PBE run on TiSiC₂ (P4̄m2), biaxially strained by -1% in the (110) plane finished: E_strained − E_unstrained = 1.788 meV per atom, mean in-plane stress σ∥ (positive = tensile) = -2.463 GPa
PBEsol run on lithium (Li) (Fm3̄m) finished: average volume per atom = 20.0 A^3/atom [measured: volume 21.35 Å³/atom (diffraction)]